Calculated properties

Nb5Ge3 [I4/mcm] | r2SCAN+rVV10 | mean atomic volume: 16.7 Å^3/atom
Cu₃GeO₄ [Cmcm, orthorhombic] | r2SCAN+rVV10 | shear modulus μ: 21 GPa | Young's modulus of elasticity: 57 GPa
wurtzite-stannite Cu₂ZnGeS₄ [Pmn2₁, orthorhombic] | r2SCAN meta-GGA | mean atomic volume: 18.5 Å^3/atom
Ba₂Pd₈As [Amm2, orthorhombic] | r2SCAN meta-GGA | magnetic moment per atom: 0.00 μB/atom
Y₄Zr₃O₁₂ [P-1, triclinic] | HSE06 hybrid DFT | calculated minimum vertical gap between the valence and conduction bands: 6.01 eV | density ρ: 5.45 g/cm^3 | ΔE vs. competing phases: -14 meV atom⁻¹
TiWB [Fmmm] | r2SCAN meta-GGA | formation enthalpy: -0.54 eV/atom
Fe13Ge2 [C2/m], (110) surface | r2SCAN meta-GGA | surface energy σ: 2.28 J/m²
BaSm₂Te₄ [Pnma, orthorhombic] | r2SCAN meta-GGA (remark: 4f moments left out) | magnetic moment per atom: 0.00 μB/atom
Sn₁₁ReO₂₄ [Pmmm, orthorhombic] | r2SCAN meta-GGA | formation enthalpy: -1.83 eV/atom
Sr₂Ir₂Ge [C2/c, monoclinic] | r2SCAN meta-GGA | shear modulus μ: 37 GPa | Young's modulus of elasticity: 97 GPa
CuNiS2 [R3m] | GGA-PBEsol | formation enthalpy: -0.30 eV/atom
ZrNb₂Fe₉ [P3m1, trigonal] | r2SCAN meta-GGA | bulk elastic modulus: 159 GPa
NbO [Pm-3m, cubic] | r2SCAN+rVV10 | mean atomic volume: 12.4 Å^3/atom; vs measured: volume = 12.44 Å³/atom (diffraction)
Li₃Pu₂Rh₄ [P-3m1, trigonal] | r2SCAN meta-GGA | formation enthalpy: -0.45 eV/atom
La₇Ta₈SbO₈N₁₆ [P1, triclinic], (001)-oriented surface | r2SCAN meta-GGA (remark: perhaps lowered by a distortion) | surface energy σ: 1.53 J/m²
Y₄SiC₂ [Cmcm, orthorhombic] | r2SCAN+rVV10 | mean atomic volume: 20.3 Å^3/atom
ilmenite-type ZnSiO₃ | r2SCAN meta-GGA | bulk elastic modulus: 215 GPa; vs measured: bulk modulus = 216 GPa (ilmenite, static compression XRD)
Bi2SeS2 [R-3m] | r2SCAN meta-GGA | formation enthalpy: -0.39 eV/atom
Pd₇Se₂ [P2₁/c, monoclinic], (012)-oriented surface | r2SCAN+rVV10 | E_vac − EF: 5.00 eV
Y4In2O9 [P21/c] | HSE06 hybrid DFT | calculated minimum vertical gap between the valence and conduction bands: 3.75 eV | calculated band-gap energy (incl. SOC): 3.75 eV
ordered CdTe₀.₂₅S₀.₇₅ [I-42m, tetragonal] | r2SCAN+rVV10 | mean atomic volume: 27.2 Å^3/atom
Pd2Ga [Pnma], (013) surface, slab: large | r2SCAN meta-GGA | r²SCAN adsorption energy of H: -0.42 eV | r²SCAN adsorption energy of S: -1.18 eV | E_ads(H) − E_ads(S) (r2SCAN): 0.76 eV
Co₃Ge₂ [R-3m, rhombohedral] | r2SCAN meta-GGA | density ρ: 8.24 g/cm^3 | ΔE vs. competing phases: 59 meV atom⁻¹ | cohesive energy (E_coh): 4.41 eV/atom | DOS(EF): 0.38 per eV per atom
Ti₄Nb₃Mo₂ [P-1, triclinic] | GGA-PBEsol | bulk elastic modulus: 164 GPa
Sr24BiSb7(BO3)8 [P-3m1] | r2SCANh | calculated bandgap energy: 2.99 eV
TiSi2-type TiGe₂, (131)-oriented surface | r2SCAN+rVV10 | surface energy σ: 1.57 J/m²
CaMg2F6 [P-31m] | HSE06 hybrid DFT | calculated bandgap energy: 9.61 eV
Sn₂Si₂O₇ [P-1, triclinic] | r2SCAN meta-GGA | shear modulus μ: 54 GPa | Young's modulus of elasticity: 137 GPa
Ti5Si4 [P41212], dilute Pt solute | r2SCAN meta-GGA | platinum heat of solution: -0.82 eV | solution energy of Pt at the solubility limit: 0.79 eV | relaxation volume of the Pt solute: -3.8 Å³
RbY₂CuS₄ [Cmcm, orthorhombic] | r2SCAN+rVV10 | formation enthalpy: -1.94 eV/atom
Li₄Cu₃Mn₃Sn₂O₁₆ [C2/m, monoclinic] | r2SCAN meta-GGA (remark: the magnetic order is undecided) | magnetic moment per atom: 0.29 μB/atom
B2 HfRu [Pm-3m, cubic], (211)-oriented surface | r2SCAN meta-GGA | E_vac − EF: 3.46 eV